Computed values

| Formula | Symmetry | Case | Method | Remark | Result | lab value |
|---|---|---|---|---|---|---|
| Ru₃CuAl₂ | #156 | on the lattice of Ag3CuAl2 | DFT-PBEsol | - | ρλ product along [001] 33.33 10⁻¹⁶ Ω m² | - |
| Zr₃RuAl₃Sn₂ | #189 | - | DFT-PBEsol | - | bulk modulus K 114 GPa | - |
| YScIn₂N₄ | #139 | - | rSCAN | doubtful: it includes the strain energy of another functional's geometry | ΔE_f -0.9 eV per atom | - |
| BaMg₃ | #194 | - | DFT (r2SCAN) | - | cell volume per atom 34 Å³/atom | - |
| GePb2 | P3m1 | - | DFT-PBEsol | - | cell volume per atom 35 Å³/atom | - |
| Ag₃Y₆Al₂In | #71 | on the lattice of Mg3Y6Al2In | vdW-DF2 | - | average DOS within approximately ±0.4 eV of the Fermi level 0.815 states/eV per atom | - |
| HfCdZn | P4/nmm | - | revTPSS | - | cell volume per atom 18 Å³/atom | - |
| ζ′-Au₅Sn | - | - | vdW-DF-cx | - | cell volume per atom 18 Å³/atom | volume = 17.88 Å³/atom (diffraction) |
| Ca₂N₂S | #15 | -0.8% uniaxial strain along [010] | SevenNet-l3i5 (machine-learned potential) | - | frequency of the lowest Γ-point optical mode (negative values denote imaginary frequencies) 107.7 cm⁻¹ | - |
| Ta3S2 | I4/mmm | - | DFT (LDA) | - | cell volume per atom 16 Å³/atom | Ta3S2 (Aem2): volume = 18.05 Å³/atom (diffraction) |
| CuZnIn | #216 | - | PET-OMAD-S (machine-learned potential) | - | cell volume per atom 18 Å³/atom | - |
| WMoSiGe₃ | #38 | - | DFT-PBEsol | - | bulk modulus K 195 GPa | - |
| Bi₃SbS₄Br₄ | #1 | +1.2% biaxial strain in the (100) plane | rVV10 | - | ΔE vs. the undeformed cell 1.238 meV/atom; average in-plane normal stress (+ tensile, − compressive) 0.559 GPa | - |
| MoRuRhSi | #139 | - | hybrid DFT (HSE06) | - | cell volume per atom 13 Å³/atom | - |
| Ba₂YZrO₆ | #12 | - | DFT (r2SCAN) | without LO-TO splitting | ω_max(Γ) 723 cm⁻¹ | - |
| AgPdP | #216 | - | MACE-MPA-0 (machine-learned potential) | - | Hill shear modulus 21.58 GPa; isotropic Young's modulus in the Voigt–Reuss–Hill (VRH) scheme 60.27 GPa; C11 143.5 GPa; C12 73.90 GPa; C44 15.52 GPa; ν_VRH 0.397 | - |
| Mg4Sb5As3 | P1 | - | DFT-PBEsol | - | ΔE_f -0.1 eV per atom | - |
| LiNi | #166 | on the lattice of MgNi | PBEsol+SOC | doubtful: the average over energy may be far from the value at the Fermi level itself, and can even change the other way | average DOS within approximately ±0.2 eV of the Fermi level 1.118 states/eV per atom | - |
| AuSi | #71 | on the lattice of CuSi | DFT (r2SCAN) | - | ⟨d_NN⟩ 2.294 Å; average Au-site bond length (11 nearest neighbors) 2.671 Å | - |
| In₂Ga₂S₃Se | #8 | - | rVV10 | - | frequency of the lowest Γ-point optical mode (negative values denote imaginary frequencies) 50.85 cm⁻¹ | - |
| L21 ZrNi₂Al | - | - | HISS | - | calculated E_gap 0.0 eV | band gap = 0 eV (Heusler, a metal, no gap) |
| Sr₂PdAl₂Ga | #187 | - | PET-OMat-S (machine-learned potential) | - | ΔE_f -0.5 eV per atom | - |
| LiCuInAlTe₄ | #82 | +3% uniaxial strain along [110] | DFT-PBEsol | - | frequency of the lowest Γ-point optical mode (negative values denote imaginary frequencies) 47.20 cm⁻¹ | - |
| WCr2O8 | P-3m1 | - | rVV10 | - | average DOS within approximately ±0.4 eV of the Fermi level 0.337 states/eV per atom | - |
| Pt₂TeSSe₂ | #12 | - | DFT (LDA) | doubtful: it includes the strain energy of another functional's geometry | ΔE_mix vs. P2/m PtSSe and P2/m PtTeSe 30.56 meV/atom | - |
| MoRu₂Al | #123 | - | DFT (r2SCAN) | - | cell length a 2.978 Å; c-axis lattice parameter 6.286 Å; crystallographic density D_x 9.686 g cm⁻³; ⟨d_NN⟩ 2.606 Å | - |
| AgNa₂BiBr₆ | #146 | - | DFT (r2SCAN) | - | ε_s 11 | - |
| CrTiTaC₃ | #44 | - | DFT-PBEsol | doubtful: it relaxed to a cell whose proportions differ from the given one's by over 8% | average DOS within approximately ±0.4 eV of the Fermi level 0.512 states/eV per atom; spin polarization ratio near the Fermi energy 33.77 %; maximum zone-centre vibrational frequency of the computational cell 774.3 cm⁻¹; highest spin magnetic moment among all atomic sites 1.381 μB | - |
| WSnS₂Te₂ | #5 | - | B3LYP | - | calculated E_gap 2.2 eV | - |
| stannite-type copper zinc germanium sulfide | - | - | PET-MAD-S 1.6 (machine-learned potential) | without LO-TO splitting | ω_max(Γ) 352 cm⁻¹ | - |
| strontium metatantalate | #12 | +2.4% shear strain between [100] and [010] | hybrid DFT (HSE06) | - | calculated E_gap 5.8 eV | unstrained SrTa2O6 (Pnma): band gap = 4.4 eV (powder, diffuse-reflection absorption spectroscopy) |
| Ca4S3Se | P4/mmm | at 1 GPa | hybrid DFT (HSE06) | - | calculated E_gap 3.2 eV | - |